DFT results

wurtzite-derived Mg$_{2}$PN$_{3}$, Au substituting for P, 16.7% Au; HSE06 hybrid DFT; calculated width of the largest electronic gap close to E$_{F}$ 2.678 eV; calculated electronic gap between occupied and empty levels 1.052 eV; M$_{tot}$ per cell 2 μ_B; maximum site-projected spin moment 0.459 μ_B [measured: undoped Mg2PN3 (Cmc21): band gap = 5.0 eV (powder, diffuse reflectance)]
Ge$_{2}$PtSe$_{2}$Te$_{2}$, Sb substituting for Ge in a sheet, 1 in 10; DFT (PBEsol); calculated width of the largest electronic gap close to E$_{F}$ 0.581 eV; calculated electronic gap between occupied and empty levels 0.000 eV
cubic barium zirconium oxide in Pm$\bar{3}$m, Zn substituting for Zr, 1 in 8; HSE06 hybrid DFT (remark: doubtful: the moment doesn't fit the electron count, so bands are partly filled on this k-mesh); calculated width of the largest electronic gap close to E$_{F}$ 4.247 eV; calculated electronic gap between occupied and empty levels 0.000 eV; M$_{tot}$ per cell 0.750 μ_B; maximum site-projected spin moment 0.068 μ_B [measured: undoped BaZrO3 (cubic perovskite, Pm-3m): band gap = 5.3 eV]
CdZnGeO4 in Cmcm, neutral Zn-on-Cd antisite, 28-atom cell; r²SCAN0; calculated width of the largest electronic gap close to E$_{F}$ 4.277 eV; calculated electronic gap between occupied and empty levels 4.277 eV
cubic Li$_{8}$TeS$_{3}$ in Pm$\bar{3}$m, Br substituting for Te, 1 in 4; DFT (PBEsol); calculated width of the largest electronic gap close to E$_{F}$ 2.299 eV; calculated electronic gap between occupied and empty levels 0.000 eV
monoclinic YBa$_{3}$Sb$_{3}$ in C2/c, neutral Sb monovacancy (next to 2 Y), 28-atom cell; SCAN+rVV10; calculated width of the largest electronic gap close to E$_{F}$ 0.352 eV; calculated electronic gap between occupied and empty levels 0.000 eV
monoclinic Sn$_{2}$OF$_{5}$ in C2/m, Se substituting for O, 1 in 4; SOGGA; calculated width of the largest electronic gap close to E$_{F}$ 2.142 eV; calculated electronic gap between occupied and empty levels 2.142 eV
monoclinic AlIn$_{2}$As$_{3}$ in Pm; LAK; calculated width of the largest electronic gap close to E$_{F}$ 1.198 eV; calculated electronic gap between occupied and empty levels 1.198 eV
HfS3 in P21/m; GW (G0W0@HSE06); calculated width of the largest electronic gap close to E$_{F}$ 2.269 eV; calculated electronic gap between occupied and empty levels 2.269 eV [measured: band gap = 2.45 eV (monoclinic P2_1/m, single crystal, UV-VIS absorption)]
orthorhombic CuScSrTe$_{3}$ in Cmcm, neutral Cu on the Te site (3-fold site), 36-atom cell; HSE06 hybrid DFT; calculated width of the largest electronic gap close to E$_{F}$ 1.170 eV; calculated electronic gap between occupied and empty levels 0.000 eV
MgTaRuIr in F-43m; PBE0; calculated width of the largest electronic gap close to E$_{F}$ 1.090 eV; calculated electronic gap between occupied and empty levels 1.090 eV
K2VCl3F in Immm, Se substituting for Cl (next to 1 V), 1 in 15; HSE12 (remark: not the ground state); calculated width of the largest electronic gap close to E$_{F}$ 2.659 eV; calculated electronic gap between occupied and empty levels 2.659 eV; M$_{tot}$ per cell 14 μ_B; maximum site-projected spin moment 2.405 μ_B
monoclinic Al$_{2}$Na$_{2}$SSe$_{3}$ in C2, neutral O interstitial defect, 48-atom cell; vdW-DF-cx; calculated width of the largest electronic gap close to E$_{F}$ 2.508 eV; calculated electronic gap between occupied and empty levels 2.508 eV
orthorhombic SnAu$_{2}$Cs$_{2}$S$_{4}$ in Fddd, neutral Au monovacancy, 36-atom cell; PBE0 (remark: doubtful: the k-mesh, or the interpolation on it, may be too coarse); calculated width of the largest electronic gap close to E$_{F}$ 2.733 eV; calculated electronic gap between occupied and empty levels 0.203 eV
triclinic cupric tungstate; HISS (remark: not the ground state; doubtful); calculated width of the largest electronic gap close to E$_{F}$ 3.875 eV [measured: band gap = 2.3 eV (triclinic, wolframite-related, 300 K, optical absorption)]
Hg3Zn5Te8 in Cm; DFT (PBEsol); calculated width of the largest electronic gap close to E$_{F}$ 0.267 eV; calculated electronic gap between occupied and empty levels 0.267 eV